Computed values

When In4GaAs5 (I-4) is calculated with HSE06 hybrid DFT, the heat of formation is -0.39 eV atom⁻¹.

We ran MACE-MPA-0 (machine-learned potential) on tetragonal Na3Au2Br (P4/mmm, tetragonal) and found that its Hill-averaged shear modulus GH is 11.38 GPa, its E_VRH is 29.36 GPa, its elastic tensor component C11 is 39.06 GPa, its elastic tensor component C12 is 11.37 GPa, its elastic tensor component C13 is 14.98 GPa and its elastic tensor component C33 is 52.01 GPa.

When orthorhombic YNi4Sn (Cmmm, orthorhombic) is calculated with HSE06 hybrid DFT (remark: without LO-TO splitting), the highest optical phonon frequency at Γ is 310 cm^-1.

When orthorhombic Ta3TeS (Cmcm, orthorhombic) is calculated with r2SCAN+D3(BJ), the N(E) within ~0.4 eV of EF is 0.554 states/eV per atom, the Γ-point frequency of the computational cell's topmost phonon branch is 302.7 cm^-1 and the mixing enthalpy with respect to I4/mmm Ta3Te2 and I4/mmm Ta3S2 is -7.897 meV atom⁻¹.

When trigonal VTaNbC3 (P-3m1, trigonal) is calculated with HSE06 hybrid DFT, the lowest zone-centre optic mode frequency (negative when imaginary) is 71.02 cm^-1.

We ran HSE06 hybrid DFT on trigonal Fe2In3 (P-3m1, trigonal) and found that its theoretical band gap Eg is 0.00 eV.

We ran SevenNet-0+D3(BJ) (machine-learned potential) on Li2Al2Se3Te (C2) (remark: without LO-TO splitting) and found that its highest optical phonon frequency at Γ is 361 cm^-1.

When BaS2 (I4/mcm) (+1.5% biaxial strain in the (001) plane) is calculated with SCAN, the theoretical band gap Eg is 1.80 eV. As measured, BaS2 (C2/c) has a band gap of 2.72 eV (nanostructure, diffuse reflectance).

We ran BEEF-vdW on tetragonal CdSnSe2 (P4/mmm, tetragonal) (fixed CdHgSe2 cell) and found that its lowest zone-centre optic mode frequency (negative when imaginary) is 41.01 cm^-1.

We ran vdW-DF-C09 on rhombohedral In3Al4As7 (R3m, rhombohedral) and found that its effective mass of electrons is 0.06 m0.

When trigonal TiGe3C4 (P3m1, trigonal) (fixed TiSi3C4 cell) is calculated with HSE06 hybrid DFT, the theoretical direct gap Eg,dir is 2.357 eV.

When CuAu-I-type PtMn is calculated with LDA (VWN) (remark: doubtful: the run may have ended in a false, metastable or unconverged electronic or spin state), the N(E) within ~0.4 eV of EF is 0.630 states/eV per atom and the largest local spin magnetic moment μ_spin is 3.561 μ_B. In the lab, it shows an ordered moment of 4.3 μB (for Mn, neutron diffraction).

We ran vdW-DF3-opt1 on tetragonal TiNbCN (I-4m2, tetragonal) and found that its volume per atom is 10.3 Å³/atom.

We ran r2SCAN meta-GGA on trigonal GaAl2N3 (P-3m1, trigonal) (ε_[11-20] = +2%, uniaxial) and found that its average lateral strain is -0.331 %.

We ran DFT (PBEsol) on delta-tungsten mononitride (P-6m2, hexagonal) ((10-10) biaxial strain, ε = +2%) and found that its N(E) within ~0.2 eV of EF is 0.528 states/eV per atom, its Fermi-surface average of vF is 6.986 10⁵ m/s, its strain energy per atom is 20.29 meV atom⁻¹ and its mean in-plane normal stress in the tension-positive convention is 15.36 GPa.

When orthorhombic GaAl2P2N (Imm2, orthorhombic) is calculated with HSE06 hybrid DFT, the theoretical band gap Eg is 1.64 eV.

When tetragonal BaSrCa2O4 (P4/mmm, tetragonal) is calculated with r2SCAN+D3(BJ)-ATM, the effective mass of electrons is 0.55 m0.

We ran DFT (PBEsol) on NiZnAl4 (I41/amd) and found that its theoretical band gap Eg is 0.00 eV.

We ran HSE06 hybrid DFT on tetragonal MgScIrPt (P4mm, tetragonal) and found that its N(E) within ~0.2 eV of EF is 0.219 states/eV per atom.

We ran DFT (PBEsol) on rhombohedral Zr3Mg2 (R-3m, rhombohedral) (fixed Ti3Mg2 cell) (remark: without LO-TO splitting) and found that its highest optical phonon frequency at Γ is 377 cm^-1.

We ran PET-OMat-S (machine-learned potential) on tetragonal MgPd5Te (P4/mmm, tetragonal) and found that its volume per atom is 17.4 Å³/atom.

When gray arsenic (ε_[11-20] = -2%, uniaxial) is calculated with rVV10 (remark: without LO-TO splitting), the highest optical phonon frequency at Γ is 253 cm^-1. In the lab, unstrained As (A7, R-3m) shows a highest zone-centre phonon of 257 cm⁻¹ (A1g mode, approximate, Raman spectroscopy).

We ran HSE06 hybrid DFT on trigonal Pt2AgB (P-3m1, trigonal) and found that its N(E) within ~0.2 eV of EF is 0.212 states/eV per atom and its Fermi-surface average of vF is 7.798 10⁵ m/s.

When Nb2Rh4ZnHg (Cmmm) is calculated with r2SCAN meta-GGA, the calculated density is 11.73 g/cm³, the mean nearest-neighbour distance is 2.721 Å, the lattice parameter a is 5.818 Å, the b-axis length is 7.190 Å, the lattice parameter c is 5.843 Å and the average distance from Zn to its 12 nearest neighbors is 2.776 Å.

We ran GFN1-xTB (tight binding) on BC8 silicon ((111) biaxial strain, ε = +0.5%) and found that its strain energy per atom is 0.411 meV atom⁻¹ and its mean in-plane normal stress in the tension-positive convention is 0.652 GPa.

We ran DFT-LDA on scheelite strontium tungstate and found that its theoretical band gap Eg is 4.31 eV.

When CaIn2S4 (Fd-3m) is calculated with r2SCAN+D3(BJ)-ATM, the mean electronic dielectric constant ε∞ is 5.417, the polarization-averaged long-wavelength refractive index is 2.328 and the ne − no is 0.000.

When WO3 (P-421m) (+1.5% biaxial strain in the (001) plane, other dimensions held) is calculated with r2SCAN meta-GGA (remark: without LO-TO splitting), the highest optical phonon frequency at Γ is 1025 cm^-1.

We ran r2SCAN+rVV10 on VWSe2Te2 (P-6m2) and found that its heat of formation is -0.46 eV atom⁻¹.

When monoclinic MgPbSn2Te4 (P2/m, monoclinic) ((001) biaxial strain, ε = +4.5%) is calculated with PET-MAD-S 1.6 (machine-learned potential), the strain energy per atom is 23.00 meV atom⁻¹ and the mean in-plane normal stress in the tension-positive convention is 2.590 GPa.

When tetragonal CaZnIn5 (P4/mmm, tetragonal) is calculated with MS1, the N(E) within ~0.2 eV of EF is 0.381 states/eV per atom.

We ran HSE06 hybrid DFT on tetragonal Ca2CuO4 (I4/mmm, tetragonal) and found that its heat of formation is -1.68 eV atom⁻¹.